HgPbSe₂ (P4̄m2, no. 115), +3% equibiaxial strain in (110) by M11 → calculated band gap 4.48 eV
Ni₃Sn (P6₃/mmc, no. 194) by HSE06 hybrid DFT → calculated band gap 0.00 eV [measured: band gap = 0 eV (a metal, no gap)]
Rb₃SbTe₃ (R3m, no. 160), using the Cs₃SbTe₃ cell parameters by r2SCAN meta-GGA → calculated band gap 1.43 eV
AsOF (Pna21) by GLLB-SC → calculated band gap 6.59 eV
IrO₃ (R3̄c, no. 167) by vdW-DF → calculated band gap 0.00 eV
calcite (CCaO₃), +1.5% equibiaxial strain in (101̄0) by GW (G₀W₀@HSE06) → calculated band gap 8.57 eV
CaMgO₈S₂ (P3̄m1, no. 164) by GGA-PBEsol → calculated band gap 5.78 eV
BaGeO₃ (R3̄, no. 148), +1% (112̄0) biaxial strain, out-of-plane dimension fixed by r2SCAN meta-GGA → calculated band gap 3.94 eV
At₄CsFr₃ (Im3̄m, no. 229) by r²SCANh → calculated band gap 3.75 eV
ZrTi2N (Cmmm) by HSE06 hybrid DFT → calculated band gap 0.00 eV
β-GaS (P63/mmc), +2.25% uniaxial strain along [0001] by AK13 → calculated band gap 2.96 eV [measured: unstrained GaS (P63/mmc): band gap = 2.55 eV (derivative of transmittance and reflectance spectra)]
CdO₄Sc₂ (Fd3̄m, no. 227) by CAM-B3LYP → calculated band gap 7.63 eV